Calculated properties

1. Cr3Ga (Pm-3n): DFT (PBEsol) volume 11.7 Å³ per atom [experimental value: volume 12.58 Å³/atom (diffraction)]
2. PbSnHf₂O₆ (No. 123): DFT (PBEsol) (remark: doubtful) volume 13.8 Å³ per atom
3. WMo₂Si₆ (No. 21), (010)-plane biaxial strain: +1%: r2SCAN meta-GGA volume 13.5 Å³ per atom
4. Sc₂InAl₂N₅ (No. 166), R-3m atomic arrangement with 0% mixed pairs: PET-OMat-S (machine-learned potential) volume 10.6 Å³ per atom
5. LaNi₄Zn (No. 187): MACE-MPA-0 (machine-learned potential) volume 15.0 Å³ per atom
6. FeAl (iron monoaluminide) (No. 221): PW91 volume 11.9 Å³ per atom [experimental value: volume 12.32 Å³/atom (diffraction)]
7. In₂BAlSbAs₃ (No. 8): DFT (PBEsol) volume 24.3 Å³ per atom
8. L12 Fe3Pd (Pm-3m): BLYP volume 13.6 Å³ per atom [experimental value: volume 13.91 Å³/atom (diffraction)]
9. InGaPAs (No. 25), (100)-plane biaxial strain: +1%: PBE+D3(BJ) volume 24.9 Å³ per atom
10. SrPbTi₂O₆ (No. 38), (001)-plane biaxial strain: -1%: DFT (PBEsol) volume 12.1 Å³ per atom
11. ordered PbS₀.₂₅Se₀.₇₅ (No. 123): DFT-LDA volume 26.7 Å³ per atom
12. Ti₃Mn₃Sn₂ (No. 187): DFT (PBE) (remark: doubtful) volume 16.5 Å³ per atom
13. CaLaMn₂O₆ (No. 225): MACE-MPA-0 (machine-learned potential) volume 11.7 Å³ per atom
14. K2NiF4-type Ba₂ZrS₄, (001)-plane biaxial strain: +0.5%: DFT (PBEsol) volume 27.4 Å³ per atom
15. TiSi2O6 (C222): RPBE volume 16.2 Å³ per atom
16. Lu₂InGaSe₆ (No. 187), under 1.5 GPa pressure: DFT (PBEsol) volume 25.8 Å³ per atom